Crystal	Space group	System	experiment	Theory	Remark	Result
orthorhombic Cr2Mn	#63	-	-	r2SCAN+rVV10	-	electronic DOS in a window of about ±0.2 eV centered on the Fermi energy 1.072 states/eV per atom
hexagonal SrCu3Ag2	#191	-	-	DFT (r2SCAN)	doubtful	electronic DOS in a window of about ±0.2 eV centered on the Fermi energy 0.418 states/eV per atom
NbNi2	I4/mmm	-	-	DFT (r2SCAN)	-	electronic DOS in a window of about ±0.2 eV centered on the Fermi energy 0.504 states/eV per atom; mean carrier speed at the Fermi energy 3.797 10⁵ m/s
cubic Y2Rh	#225	-	-	vdW-DF-C09	-	electronic DOS in a window of about ±0.2 eV centered on the Fermi energy 0.964 states/eV per atom; mean carrier speed at the Fermi energy 4.285 10⁵ m/s
hexagonal CrGa2	#191	-	-	SCAN	-	electronic DOS in a window of about ±0.2 eV centered on the Fermi energy 0.453 states/eV per atom; mean carrier speed at the Fermi energy 5.843 10⁵ m/s; electron spin polarization in an energy window around EF 13.76 %; largest atomic spin magnetic moment 3.434 μ_B
tetragonal indium (In)	#139	under uniaxial strain of -1% in the [001] direction	unstrained In (I4/mmm): plasma energy 10.9 eV (unrestricted Drude plus two-Lorentz fit)	BLYP	-	electronic DOS in a window of about ±0.2 eV centered on the Fermi energy 0.550 states/eV per atom; mean carrier speed at the Fermi energy 11.79 10⁵ m/s; orientationally averaged unscreened plasma frequency 8.605 eV; intraband plasma energy for polarisation parallel to the basal plane 8.579 eV; ωp ∥ c 8.657 eV; bulk resistivity × MFP, directional mean 8.690 10⁻¹⁶ Ω m²
tetragonal Ni2PtCo	#123	-	-	hybrid DFT (HSE06)	doubtful: the cell isn't fully relaxed	electronic DOS in a window of about ±0.2 eV centered on the Fermi energy 0.266 states/eV per atom; electron spin polarization in an energy window around EF -40.55 %; Voigt–Reuss–Hill shear modulus 80.63 GPa; aggregate Young's modulus Y (VRH) 209.7 GPa; second-order elastic constant C11 254.3 GPa; second-order elastic constant C12 177.8 GPa
cubic Hf3TaO	#221	under uniaxial strain of +1.5% in the [110] direction	-	DFT (r2SCAN)	-	electronic DOS in a window of about ±0.2 eV centered on the Fermi energy 0.440 states/eV per atom; energy relative to the unstrained structure 2.742 meV atom⁻¹; longitudinal stress in uniaxial tension (+) or compression (−) 3.356 GPa
trigonal Ga3AlN3Sb	#156	-	-	LAK	-	electronic DOS in a window of about ±0.2 eV centered on the Fermi energy 0.109 states/eV per atom
tetragonal Zr2MoCu	#123	-	-	r2SCAN+SOC	-	electronic DOS in a window of about ±0.2 eV centered on the Fermi energy 0.862 states/eV per atom; mean carrier speed at the Fermi energy 3.747 10⁵ m/s
Ba2Cd6BiSb	Amm2	-	-	BLYP	-	electronic DOS in a window of about ±0.2 eV centered on the Fermi energy 0.213 states/eV per atom
rhombohedral La2CoSn	#160	-	-	hybrid DFT (HSE06)	-	electronic DOS in a window of about ±0.2 eV centered on the Fermi energy 0.849 states/eV per atom; mean carrier speed at the Fermi energy 2.269 10⁵ m/s
cubic Au2In	#227	-	-	DFT (r2SCAN)	-	electronic DOS in a window of about ±0.2 eV centered on the Fermi energy 0.414 states/eV per atom
monoclinic AuGeAs2	#12	(100)-plane biaxial strain: +1%	-	DFT (PBEsol)	-	electronic DOS in a window of about ±0.2 eV centered on the Fermi energy 0.322 states/eV per atom; mean carrier speed at the Fermi energy 9.007 10⁵ m/s; energy relative to the unstrained structure 2.093 meV atom⁻¹; avg. in-plane stress (+ = tension) 1.735 GPa
tetragonal Ti3Au2Ga	#123	-	-	DFT (PBEsol)	-	electronic DOS in a window of about ±0.2 eV centered on the Fermi energy 1.036 states/eV per atom; orientationally averaged unscreened plasma frequency 5.027 eV; intraband plasma energy for polarisation parallel to the basal plane 5.766 eV; bulk resistivity × MFP, directional mean 8.054 10⁻¹⁶ Ω m²; bulk resistivity × MFP, basal plane 6.037 10⁻¹⁶ Ω m²; ρλ along the c-axis 24.29 10⁻¹⁶ Ω m²
rutile MoO2	P42/mnm	-	-	WC	-	electronic DOS in a window of about ±0.2 eV centered on the Fermi energy 0.511 states/eV per atom; electron spin polarization in an energy window around EF 36.02 %; largest atomic spin magnetic moment 1.620 μ_B
L12 TiPd3	-	-	-	SCAN	-	electronic DOS in a window of about ±0.2 eV centered on the Fermi energy 0.433 states/eV per atom; mean carrier speed at the Fermi energy 2.402 10⁵ m/s
tetragonal WCuAl4	#139	-	-	DFT (r2SCAN)	-	electronic DOS in a window of about ±0.2 eV centered on the Fermi energy 0.136 states/eV per atom; orientationally averaged unscreened plasma frequency 4.524 eV; intraband plasma energy for polarisation parallel to the basal plane 4.301 eV; ωp ∥ c 4.940 eV; bulk resistivity × MFP, directional mean 24.32 10⁻¹⁶ Ω m²; bulk resistivity × MFP, basal plane 28.91 10⁻¹⁶ Ω m²
rhombohedral V2GaC	#166	-	-	optB86b-vdW	-	electronic DOS in a window of about ±0.2 eV centered on the Fermi energy 0.628 states/eV per atom; mean carrier speed at the Fermi energy 3.128 10⁵ m/s
TiC	P6/mmm	on the lattice of TiO	-	DFT (LDA)	-	electronic DOS in a window of about ±0.2 eV centered on the Fermi energy 0.665 states/eV per atom
Cu3Au-type TiPt3	-	+2% strain along [111], no Poisson relaxation	-	MGGAC	-	electronic DOS in a window of about ±0.2 eV centered on the Fermi energy 0.340 states/eV per atom; mean carrier speed at the Fermi energy 2.785 10⁵ m/s
NbZrAg	I4mm	on the lattice of HfZrAg	-	DFT (r2SCAN)	-	electronic DOS in a window of about ±0.2 eV centered on the Fermi energy 1.445 states/eV per atom; mean carrier speed at the Fermi energy 2.459 10⁵ m/s; orientationally averaged unscreened plasma frequency 4.019 eV; intraband plasma energy for polarisation parallel to the basal plane 4.140 eV; ωp ∥ c 3.765 eV; bulk resistivity × MFP, directional mean 9.318 10⁻¹⁶ Ω m²
Au5Sn	R32	+1.5% uniaxial strain along [0001]	-	r2SCAN+D3(BJ)-ATM+SOC	-	electronic DOS in a window of about ±0.2 eV centered on the Fermi energy 0.256 states/eV per atom
rhombohedral YScAs2	#166	in the unit cell of YScSb2	-	DFT (PBEsol)	-	electronic DOS in a window of about ±0.2 eV centered on the Fermi energy 0.127 states/eV per atom
tetragonal ruthenium aluminide (RuAl)	#131	-	-	DFT (LDA)	-	electronic DOS in a window of about ±0.2 eV centered on the Fermi energy 1.036 states/eV per atom
tetragonal ordered Hf0.5Ti0.5Ru	#123	in the unit cell of HfRu2In	-	DFT (LDA)	-	electronic DOS in a window of about ±0.2 eV centered on the Fermi energy 0.267 states/eV per atom; mean carrier speed at the Fermi energy 6.373 10⁵ m/s
rhombohedral PbRhCl6	#166	in the unit cell of BaRhCl6	-	DFT (r2SCAN)	-	electronic DOS in a window of about ±0.2 eV centered on the Fermi energy 0.546 states/eV per atom; electron spin polarization in an energy window around EF -88.76 %; largest atomic spin magnetic moment 0.498 μ_B
tetragonal Mo5Cu	#123	-	-	DFT (LDA)	-	electronic DOS in a window of about ±0.2 eV centered on the Fermi energy 0.887 states/eV per atom
cubic MoV2	#227	-	-	mBEEF	-	electronic DOS in a window of about ±0.2 eV centered on the Fermi energy 0.592 states/eV per atom
hexagonal ScCu2	#191	in the unit cell of ScZn2	-	r2SCAN-L	-	electronic DOS in a window of about ±0.2 eV centered on the Fermi energy 0.750 states/eV per atom; mean carrier speed at the Fermi energy 4.413 10⁵ m/s
rhombohedral Hf5Si	#155	-	-	hybrid DFT (HSE06)	-	electronic DOS in a window of about ±0.2 eV centered on the Fermi energy 0.441 states/eV per atom
tetragonal MgCo2P2	#139	-	-	vdW-DF3-opt2	-	electronic DOS in a window of about ±0.2 eV centered on the Fermi energy 0.532 states/eV per atom